| crystal | symmetry | system | experiment | method | remark | result |
|---|---|---|---|---|---|---|
| Ba3CaRu2O9 | P-3m1, no. 164 | - | - | OFR2 | - | density of states within about 0.4 eV of the Fermi level 0.601 states/eV per atom |
| Mg2Sn5S5Se2 | R3m, no. 160 | (10-10) in-plane biaxial strain of -1.6% | - | HSE06 hybrid DFT | - | density of states within about 0.4 eV of the Fermi level 0.035 states/eV per atom |
| Al8N2P4SbAs | Amm2, no. 38 | -0.75% [001] uniaxial strain | - | r2SCAN meta-GGA | - | density of states within about 0.4 eV of the Fermi level 0.040 states/eV per atom; energy relative to the unstrained cell 0.265 meV/atom; uniaxial stress, positive in tension -0.605 GPa |
| ordered Ni3Te0.5Se3.5 | Cm, no. 8 | - | - | rVV10 | - | density of states within about 0.4 eV of the Fermi level 0.545 states/eV per atom |
| AlCrRh4Ga2 | P4/mmm, no. 123 | at 6 gigapascals | - | HSE06 hybrid DFT | - | density of states within about 0.4 eV of the Fermi level 0.331 states/eV per atom; largest spin moment on one atom 3.305 μB |
| Co9ZnGa2 | P4/mmm, no. 123 | (001) in-plane biaxial strain of -4.5% | - | DFT-LDA | - | density of states within about 0.4 eV of the Fermi level 1.480 states/eV per atom; spin polarisation near the Fermi level -60.55 %; largest spin moment on one atom 1.486 μB |
| silver orthoarsenate | P-43n, no. 218 | - | - | WC | - | density of states within about 0.4 eV of the Fermi level 0.306 states/eV per atom |
| Sn4WSe10 | R3m, no. 160 | - | - | rVV10 | - | density of states within about 0.4 eV of the Fermi level 0.432 states/eV per atom |
| WReS2Te2 | Cm, no. 8 | - | - | HISS | doubtful: the result may owe much to the strain of another method's geometry | density of states within about 0.4 eV of the Fermi level 0.115 states/eV per atom |
| TiWS2Se2 | P-3m1, no. 164 | in the unit cell of NbWS2Se2 | - | r2SCAN+D3(BJ)-ATM | - | density of states within about 0.4 eV of the Fermi level 0.251 states/eV per atom |
| ZrIr2SiGe | I4mm | -4.5% uniaxial strain along [001] | - | DFT-LDA | - | density of states within about 0.4 eV of the Fermi level 0.411 states/eV per atom |
| ordered Ca4Mg2.5Zn0.5 | Cmmm, no. 65 | at 4 gigapascals | - | DFT-LDA | - | density of states within about 0.4 eV of the Fermi level 0.783 states/eV per atom |
| ordered TaW0.5Mo0.5Co4 | P3m1, no. 156 | - | - | r2SCAN+rVV10 | - | density of states within about 0.4 eV of the Fermi level 1.135 states/eV per atom; spin polarisation near the Fermi level -25.06 %; largest spin moment on one atom 1.815 μB |
| Mg2Pd5Ag3Au2 | Cm | at 7.5 GPa | - | GGA-PBEsol | - | density of states within about 0.4 eV of the Fermi level 0.361 states/eV per atom |
| HfZr6In | Amm2, no. 38 | +0.8% [001] uniaxial strain | - | r2SCAN meta-GGA | - | density of states within about 0.4 eV of the Fermi level 1.161 states/eV per atom; energy relative to the unstrained cell 0.545 meV/atom; uniaxial stress, positive in tension 0.841 GPa |
| Ni5Sn | R32, no. 155 | spin-restricted | - | r2SCAN meta-GGA | - | density of states within about 0.4 eV of the Fermi level 1.448 states/eV per atom |
| HfTiPt2Cu2In2 | I-4 | on the lattice of HfTiNi2Cu2In2 | - | BEEF-vdW | - | density of states within about 0.4 eV of the Fermi level 0.515 states/eV per atom |
| SrCoPdO6 | P-31m, no. 162 | -2% [0001] uniaxial strain | - | GGA-PBEsol | doubtful: a missing or small moment may come from starting with too little spin, or none | density of states within about 0.4 eV of the Fermi level 0.688 states/eV per atom; spin polarisation near the Fermi level -17.99 % |
| Si8Ge3C3Sn2 | Pm, no. 6 | - | - | DFT-LDA | - | density of states within about 0.4 eV of the Fermi level 0.123 states/eV per atom |
| NiGa3 | P42/mnm, no. 136 | - | - | SOGGA | - | density of states within about 0.4 eV of the Fermi level 0.418 states/eV per atom |
| NbPt4Se8Te2 | P3m1, no. 156 | (0001) in-plane biaxial strain of +2.4% | - | DFT-LDA | - | density of states within about 0.4 eV of the Fermi level 0.392 states/eV per atom |
| Rh2Pt4In7Sn | Pm, no. 6 | -1.6% [100] uniaxial strain | - | GGA-PBEsol | - | density of states within about 0.4 eV of the Fermi level 0.479 states/eV per atom; energy relative to the unstrained cell 0.404 meV/atom; uniaxial stress, positive in tension -0.355 GPa |
| Ba3Sr2CaPd3Ag3 | C2 | +2% biaxial strain in the (100) plane | - | DFT-LDA | - | density of states within about 0.4 eV of the Fermi level 0.515 states/eV per atom |
| Cs4AsI | R-3m | - | - | optPBE-vdW | - | density of states within about 0.4 eV of the Fermi level 0.661 states/eV per atom |
| Hf4ZrTi3O4 | Cm | +1.6% biaxial strain in the (010) plane, other dimensions held | - | GGA-PBEsol | - | density of states within about 0.4 eV of the Fermi level 0.397 states/eV per atom; energy relative to the unstrained cell 9.386 meV/atom; mean in-plane stress, positive in tension 6.720 GPa |
| CaTiSeO6 | P-31m, no. 162 | - | - | MGGAC | - | density of states within about 0.4 eV of the Fermi level 0.410 states/eV per atom; spin polarisation near the Fermi level -52.27 %; largest spin moment on one atom 0.170 μB |
| Y7Ni2TeSe | Imm2 | +1% uniaxial strain along [001] | - | DFT-LDA | doubtful: the average over energy may be far from the value at the Fermi level itself, and can even change the other way | density of states within about 0.4 eV of the Fermi level 0.938 states/eV per atom |
| orthorhombic bismuth iron oxide | - | - | BiFeO3 (rhombohedrally distorted perovskite, R3c): ordered moment = 4.11 μB (single crystal, for Fe) | GGA-PBEsol | not the ground state | density of states within about 0.4 eV of the Fermi level 0.635 states/eV per atom; spin polarisation near the Fermi level -56.16 %; largest spin moment on one atom 2.936 μB |
| Ir2Si3 | P-4c2, no. 116 | - | - | GGA-PBEsol | - | density of states within about 0.4 eV of the Fermi level 0.498 states/eV per atom |
| WPSe5 | C2/c, no. 15 | - | - | optPBE-vdW | - | density of states within about 0.4 eV of the Fermi level 0.448 states/eV per atom |
| TaNb6WC4 | P3m1, no. 156 | at 2 gigapascals | - | MS0 | - | density of states within about 0.4 eV of the Fermi level 0.387 states/eV per atom |
| SrLaAg2Si2 | Pmma | - | - | TM | - | density of states within about 0.4 eV of the Fermi level 0.514 states/eV per atom |